With BEEF-vdW, we obtain for PtMgSrGe<sub>2</sub> in #119 (+2.25% biaxial strain parallel to (001), zero out-of-plane strain) a density of states within about 0.2 eV of the Fermi level of 0.387 states/eV per atom, an energy relative to the unstrained cell of 8.477 meV/atom and a mean in-plane stress, positive in tension of 2.778 GPa.
Calculations on PbZn4Te2Se3 in Cm with r2SCAN yield a lowest optical phonon at the zone centre (negative if imaginary) of 33.48 cm⁻¹, a mean electronic relative permittivity of 7.698 and a long-wavelength refractive index (mean over directions) of 2.775.
With r2SCAN, we obtain for KNaRb<sub>2</sub>H<sub>4</sub> in #65 a volume of 23.1 Å³ per atom.
With HSE06, we obtain for In4AlPAs4 in R3m (-1% uniaxial strain along [11-20]) a lowest optical phonon at the zone centre (negative if imaginary) of 35.86 cm⁻¹.
Calculations on ordered Ga<sub>0.5</sub>Al<sub>0.5</sub>N in #123 with N12 yield a volume of 8.7 Å³ per atom.
With SCAN+rVV10, we obtain for Al<sub>2</sub>GaInSb<sub>4</sub> in #82 a calculated band gap of 0.71 eV.
Calculations on Cr2WRh9 in P-3m1 with HSE06 yield a net magnetic moment of 0.39 μB per atom.
Calculations on GaRh<sub>2</sub>Li in #225 (at the lattice parameters of LiRh<sub>2</sub>Al) with PBEsol yield a lowest optical phonon at the zone centre (negative if imaginary) of 161.3 cm⁻¹.
With SevenNet-l3i5 (machine-learned potential), we obtain for TiTa2Cr in P4/mmm a volume of 16.4 Å³ per atom.
Calculations on ZnAl<sub>2</sub>GeO<sub>6</sub> in #146 (at the lattice parameters of Sc<sub>2</sub>ZnGeO<sub>6</sub>) with HISS+SOC (remark: without LO-TO splitting) yield a highest zone-center phonon frequency of 644 cm⁻¹.
Calculations on Sn<sub>3</sub>O<sub>4</sub> in #14 (+3.6% biaxial strain parallel to (100), zero out-of-plane strain) with rVV10 (remark: without LO-TO splitting) yield a highest zone-center phonon frequency of 600 cm⁻¹. In experiments on Sn3O4 (monoclinic, P21/c), the highest zone-centre phonon is 700 cm⁻¹ (film, 295 K, Raman).
With r2SCAN, we obtain for InS in #58 (biaxial ε<sub>∥</sub> = -3.6%, (100) plane) a volume of 24.8 Å³ per atom. When unstrained InS (Pnnm) is measured, the volume is 23.29 Å³/atom (diffraction).
Calculations on TiAg<sub>2</sub>Se<sub>3</sub> in #44 (at the lattice parameters of Ag<sub>2</sub>SnSe<sub>3</sub>) with r2SCAN yield a mean distance to the nearest neighbour of 2.507 Å and a mean distance from the Ti site to its 4 nearest neighbours of 2.448 Å.
Calculations on AlCd<sub>2</sub> in #189 with optB88-vdW (remark: doubtful) yield a density of states within about 0.2 eV of the Fermi level of 0.368 states/eV per atom.
Calculations on InAlZn<sub>4</sub>Sr<sub>2</sub>Si<sub>2</sub> in #5 with HSE06 yield a density of states within about 0.4 eV of the Fermi level of 0.193 states/eV per atom, a highest zone-centre vibration of the computed cell of 330.9 cm⁻¹ and an energy of mixing from SrZn2AlSi and SrZn2InSi in the Imm2 structure of 0.584 meV/atom.
Calculations on Ta<sub>2</sub>CaSr<sub>2</sub>BaO<sub>9</sub> in #164 with r2SCAN (remark: doubtful: the cell and its end members may not have kept one structure) yield an energy of mixing from Ba3CaTa2O9 and Sr3CaTa2O9 in the P-3m1 structure of 8.961 meV/atom.
With r2SCAN, we obtain for InGa<sub>2</sub>B<sub>2</sub>P<sub>5</sub> in #8 a formation energy of -0.25 eV per atom.
With MACE-MPA-0 (machine-learned potential), we obtain for Au<sub>2</sub>VNb<sub>2</sub> in #139 a formation energy of -0.07 eV per atom.
With r2SCAN, we obtain for AlRh<sub>2</sub>Mo in #123 (remark: doubtful: the average over energy may be far from the value at the Fermi level itself, and can even change the other way) a density of states within about 0.2 eV of the Fermi level of 0.337 states/eV per atom and a mean Fermi velocity of 5.732 10⁵ m/s.
With PBEsol, we obtain for Ga<sub>2</sub>In<sub>2</sub>PAs<sub>3</sub> in #156 (under uniaxial strain of +2.4% in the [0001] direction) a lowest optical phonon at the zone centre (negative if imaginary) of 38.52 cm⁻¹.
Calculations on Ta<sub>2</sub>LiNaS<sub>4</sub> in #164 with LDA+SOC yield a mean electron effective mass of 0.49 electron masses.
With MACE-MPA-0 (machine-learned potential), we obtain for Sn<sub>2</sub>ScMg in #123 a formation energy of -0.41 eV per atom.
Calculations on Ni<sub>5</sub>CoFe<sub>2</sub> in #10 with mBEEF (remark: doubtful: it includes the strain energy of another functional's geometry) yield an energy of mixing from Co3Ni5 and Fe3Ni5 in the P2/m structure of -36.90 meV/atom.
Calculations on GeSi2 in Imma (-1% biaxial strain in the (001) plane) with HSE06 yield a calculated smallest direct gap of 1.562 eV.